First-principles data

At the GGA-PBEsol level, LiSbTe2 (C2/m) shows a V/N of 27 Å³/atom. At the rev-vdW-DF2 level, Si2CSn (R3m) (2 GPa) shows a cell parameter a of 3.067 Å, a unit cell dimension c of 24.35 Å, a theoretical density of 4.693 g/cm3, a nearest-neighbor distance averaged over all atoms of 2.096 Å, a shortest Si–neighbor distance in the first coordination shell of 1.874 Å and a longest center-to-vertex distance in the Si coordination polyhedron of 1.910 Å. According to optB88-vdW, Nb3Cr3Ga2 (Pmm2) has a calculated energy band gap of 0.0 eV. At the rev-vdW-DF2 level, SnReSe4 (P3m1) shows a V/N of 24 Å³/atom. According to DFT-LDA, HfS2 (P21/c) has a structural energy difference relative to the P42/nmc form of -190.1 meV atom⁻¹. At the Stillinger-Weber (force field) level, Hg4S3Se (P3m1) shows a C44 of 20.44 GPa. According to GGA-PBEsol, aluminium hydride (AlH3) (R-3c) (-2.25% biaxial strain parallel to (10-10)) has a static dielectric constant κ of 13. According to r²SCAN, CuNiSeTe (R3m) (at 4 GPa) has an average DOS within approximately ±0.2 eV of the Fermi level of 0.534 states/eV per atom and a mean Fermi speed of 5.699 10⁵ m/s. According to MACE-MPA-0 (machine-learned potential), BaPbHf2O6 (Pmm2) has a Voigt–Reuss–Hill shear modulus of 79.10 GPa, a Hill-averaged Young's modulus of 202.4 GPa, a Poisson's ratio νH in the Hill approximation of 0.279, an aggregate compressional wave velocity VP of 5.366 km s⁻¹, a speed of sound (shear waves, polycrystal) of 2.969 km s⁻¹ and a Debye characteristic temperature from elastic data of 401.5 K. According to PBE0@PBE, Ga3AlO6 (Cm) (+1% biaxial strain in (100), no Poisson relaxation) has a calculated energy band gap of 4.7 eV. Measurements on Al0.5Ga1.5O3 (alloy, monoclinic beta, C2/m) find a band gap of 5.15 eV (film, XPS energy loss onset). According to r2SCAN+D4, caesium telluride (Cs2Te) (Fm-3m) has a B0 of 12 GPa. At the WC level, Bi2AlFeO6 (Amm2) (remark: doubtful) shows a me* of 2.73 mₑ.